{"formula": "Al3Ga2NP4", "sg": "Cm", "case": "-0.5% biaxial strain parallel to (100)", "xc": "revPBE+D3", "calculated smallest valence-to-conduction band gap at the same k-point [eV]": 1.204}
{"formula": "YMn3Nb3Ge6", "sg": "P6mm", "case": "+1.6% biaxial strain in the (0001) plane", "xc": "MACE-MPA-0 (machine-learned potential)", "E_strained − E_unstrained [meV per atom]": 6.549, "mean biaxial stress (tension positive) [GPa]": 3.683}
{"formula": "Ti2SrSnO6", "sg": "Fm-3m", "xc": "DFT-PBEsol", "shear modulus (VRH average) [GPa]": 104.2, "E_Hill [GPa]": 263.8, "elastic stiffness c11 [GPa]": 331.8, "elastic stiffness c12 [GPa]": 116.0, "elastic stiffness c44 [GPa]": 101.7}
{"formula": "CsCl-type RhFe", "case": "-4.5% biaxial strain parallel to (001)", "xc": "DFT-r2SCAN", "mean atomic volume [Å^3/atom]": 13.1, "lab value": "unstrained RhFe (Pm-3m): volume 13.41 Å³/atom (diffraction)"}
{"formula": "SnPb4Se4Te", "sg": "R3m", "case": "-2.25% biaxial strain parallel to (0001)", "xc": "rev-vdW-DF2", "calculated electronic band gap [eV]": 0.00, "lab value": "unstrained SnPb4Se4Te (alloy, Fm-3m): band gap 0.14 eV (300 K, handbook value)"}
{"formula": "GaCu2ScO4", "sg": "P-3m1", "xc": "DFT-PBE", "mean atomic volume [Å^3/atom]": 12.3}
{"formula": "SrFCl", "sg": "P4/nmm", "xc": "SevenNet-l3i5 (machine-learned potential)", "bulk elastic modulus [GPa]": 48, "lab value": "bulk modulus 53.7 GPa"}
{"formula": "Sc2YLaO6", "sg": "P4/mmm", "xc": "DFT-PBEsol", "me* [m₀]": 0.60}
{"formula": "Y2LuScO6", "sg": "P3m1", "case": "+0.75% biaxial strain in the (0001) plane", "xc": "SevenNet-0 (machine-learned potential)", "E_strained − E_unstrained [meV per atom]": 1.244, "mean biaxial stress (tension positive) [GPa]": 2.002}
{"formula": "Ga4In3N2As5", "sg": "R3m", "xc": "DFT-PBEsol", "formation enthalpy [eV/atom]": -0.06}
{"formula": "ordered AlAs0.25P0.75", "sg": "P-43m", "xc": "PBE+D3(BJ)", "calculated smallest valence-to-conduction band gap at the same k-point [eV]": 1.294}
{"formula": "Sn2CuAg5", "sg": "Pm", "xc": "PBE+D3(BJ)", "mean atomic volume [Å^3/atom]": 17.9}
{"formula": "TiSSe", "case": "2D sheet", "xc": "LDA (VWN)", "Fermi-level density of states [states/eV per atom]": 0.299}
{"formula": "PdPtIr2Si4", "sg": "Pm", "case": "+0.8% biaxial strain parallel to (001)", "xc": "DFT-PBEsol", "density of states within about 0.2 eV of the Fermi energy [states/eV per atom]": 0.167, "E_strained − E_unstrained [meV per atom]": 1.919, "mean biaxial stress (tension positive) [GPa]": 2.744}
{"formula": "ordered In0.5Ga0.5S0.25Se0.75", "sg": "P3m1", "xc": "optB88-vdW", "calculated smallest valence-to-conduction band gap at the same k-point [eV]": 0.330}
{"formula": "ordered Hf0.5Zr0.5SnS4", "case": "2D sheet", "xc": "DFT-r2SCAN", "a-axis length [Å]": 3.661, "unit-cell parameter b [Å]": 12.76, "mean nearest-neighbor separation [Å]": 2.541, "z_max − z_min of the atomic positions [Å]": 3.048}